Calculated properties

r²SCAN predicts that LaTi6Rh3 (Cmcm) has a volume of 18 Å³ per atom.

r²SCAN gives ilmenite-type NaBiO3 (gap: HSE06, wavelength: 589, thickness: 500) a calculated Kane energy of the transition across the least direct gap of 0.00 eV.

a calculation of effective masses (r2SCAN on HSE06+D3's structure, without spin-orbit coupling) gives PbAs2O6 (P-31m, trigonal) a mean hole mass of 0.64 mₑ, a density-of-states mass of the electrons of 0.39 mₑ, an electron mass in the lightest direction of 0.38 mₑ, an electron mass in the heaviest direction of 0.44 mₑ, an electrons' distance to the next band at their edge of 2.27 eV and a density-of-states mass of the holes of 1.08 mₑ.

VASP (PBEsol) predicts that the compound YMg (B2) with magnesium richness equal to 0 has a mean surface energy of 1.01 J/m², a share of {100} facets of 37.4 % and a share of the leading facets of 37.4 %.

r2SCAN+rVV10 predicts that Li3AlSe3 (P1, triclinic) has a volume of 21 Å³ per atom.

mBJ gives Rb2HfTeO6 (Fm-3m, cubic) a calculated excess of the least direct gap over the band gap in mBJ of 0.03 eV.

r²SCAN predicts that HfAgGa (P-6m2, hexagonal) has a density of 11.06 g/cm³, a cohesive energy of 4.29 eV/atom and a states at Fermi level of 0.46 per eV per atom.

r²SCAN predicts that the (0001) facet of La3Mg3Ni2Ag (P-62m, hexagonal) (spin-paired calculation) has a surface energy of 0.9 J/m².

r²SCAN gives marcasite RuP2 a formation energy of -0.7 eV per atom.

r²SCAN predicts that NpCu2Ge2 (I4/mmm, tetragonal) has a formation energy of -0.5 eV per atom.

Our DFT code (LDA) predicts that the HfN-gated HfO2/SiO2 bilayer (2.3 nm/0.7 nm) containing 2 cap-plane Al and 3 second-plane O atoms plus 3 oxygen-plane and 4 contact-plane vacancies has a threshold voltage of -0.246 V, a log10 of the gate leakage of -3.54 A/cm², an effective work function of 3.97 eV and a work of separation of 5.71 J/m².

r²SCAN gives LaPt3P (P4/nmm, tetragonal) a density of 13.58 g/cm³, an energy above competing phases of -9 meV/atom, a cohesive energy of 6.02 eV/atom and a states at Fermi level of 0.37 per eV per atom.

PBEsol barriers and modes in the five-frequency model predicts that Tl in Cu at 200 °C has a log10 of the solute's D in cm²/s of -20.95.

HSE (25% exact exchange in Si, 33% in Ge) defect energies with mass action predicts that Ge grown at 900 °C and doped with Ga to 10^20.57 cm⁻³ has a log10 of the solubility per cm³ of 20.72.

r²SCAN predicts that the (331) facet of YCuSb (F-43m, cubic) has a surface energy of 0.7 J/m².

r²SCAN predicts that NaNiF5 (C2/c) has a volume of 12 Å³ per atom.

PBEsol barriers and modes in the five-frequency model predicts that Al impurity in Cu at 650 °C has a log10 of the solute's D in cm²/s of -12.97.

Our DFT code (PBEsol) predicts that Si: silicon with 4 C added, structure 827dd1 has an energy from the start of -6.17 eV.

r²SCAN gives ordered Ba0.75Sr0.25Al2 (P4/mmm, tetragonal) a density of 3.39 g/cm³, an energy above competing phases of 51 meV/atom, a cohesive energy of 3.30 eV/atom and a states at Fermi level of 0.31 per eV per atom.

Experiment gives MgI2 (P-3m1) a volume of 34.18 Å³/atom (150 K, diffraction). HSE06+D3 predicts that CdI2-type MgI2 (P-3m1, trigonal) has a volume of 32 Å³ per atom.

r²SCAN gives CsCl-type LiMg a net magnetic moment of 0.0 μB per atom.

r2SCAN+rVV10 gives ZnAlAsSe (R3m, rhombohedral) a density of 4.53 g/cm³, an energy above competing phases of 1 meV/atom and a cohesive energy of 3.51 eV/atom.

r²SCAN gives ordered Sc0.25Ga0.75N (Pmn2_1, orthorhombic) a density of 5.33 g/cm³, an energy above competing phases of 112 meV/atom and a cohesive energy of 4.89 eV/atom.

PBE gives a surface of H2N–Si–O–Si(NH)–F dimers (strain ε = +2%) a strain and crowding energy of 0.42 eV per dimer and an ionisation energy of 4.69 eV.

HSE (33% exact exchange) with charged-cell correction predicts that GeO2 grown in a hydrogen ambient (10^0 bar, 1100 °C, anion share 1) with Ga at a doping level of 10^15 cm⁻³ and given a post-growth anneal at 1100 °C (remark: hydrogen from H2 or its compound with the anion, whichever gives it the lower chemical potential) has an acceptor level of 0.682 eV.

HSE06 gives AgScS2 (Cm, monoclinic) a calculated least direct gap of 2.03 eV.

HSE (33% exact exchange) defect energies with PBEsol corrections in mass action gives C-doped GaAs (10^15.5 cm⁻³) grown at 550 °C with an anion share of 0.42 a log10 of the holes per cm³ of 15.50.

r²SCAN gives the (001) facet of TiPtAu (P4/nmm, tetragonal) a surface energy of 1.7 J/m².

r2SCAN+rVV10 gives ZnAl3As3I2 (C2221) a density of 4.28 g/cm³, an energy above competing phases of 23 meV/atom and a cohesive energy of 3.38 eV/atom.

r²SCAN predicts that a helium interstitial defect in diopside (CaMgSi2O6) has a binding energy of one added He atom of -1.24 eV, a volume that one added He atom takes up of 7.8 Å³ and a change of the cell's net moment with one He atom added of 0.00 μB.

r²SCAN predicts that Pr3FeAl3Si2 (P-62m, hexagonal) (remark: 4f moments left out) has a net magnetic moment of 0.0 μB per atom.

r2SCAN+rVV10 predicts that the (001) surface of PaGeSe (I4/mmm) has a surface energy of 0.7 J/m².